First-principles data

| crystal | symmetry | system | theory | remark | result | experiment |
|---|---|---|---|---|---|---|
| CuI2 | - | sheet | DFT (r2SCAN) | without LO-TO splitting | highest zone-center phonon frequency 190 cm-1 | - |
| PbLa2TiO6 | R-3, No. 148 | - | LDA (VWN) | - | calculated smallest direct gap 2.091 eV | - |
| ordered PbMo0.5W0.5O4 | I-4, No. 82 | -2% [110] uniaxial strain | HSE06@PBE | - | calculated smallest direct gap 4.084 eV | - |
| ordered Ge0.3125Si0.6875 | Pm, No. 6 | (001) biaxial strain, ε = +1% | GLLB-SC | - | mean electron effective mass 0.28 m_e | - |
| Hf4TiTa5Si6 | P3, No. 143 | - | PET-OMAD-S (machine-learned potential) | - | volume 16 Å³/atom | - |
| KCuO | I4/mmm, No. 139 | - | DFT (PBEsol) | - | shear modulus (Hill average) 14.68 GPa; Young's modulus (Hill average) 38.57 GPa; elastic constant C11 61.69 GPa; elastic constant C12 27.95 GPa; elastic constant C13 17.00 GPa | - |
| NbO2 | I41/amd | -1.5% biaxial strain in the (110) plane | DFT (PBEsol) | - | volume 11 Å³/atom | unstrained NbO2 (I41/a): volume 11.69 Å³/atom (diffraction) |
| TlPbI2Br | P4/mmm, No. 123 | - | DFT (r2SCAN) | - | calculated band gap 1.5 eV | - |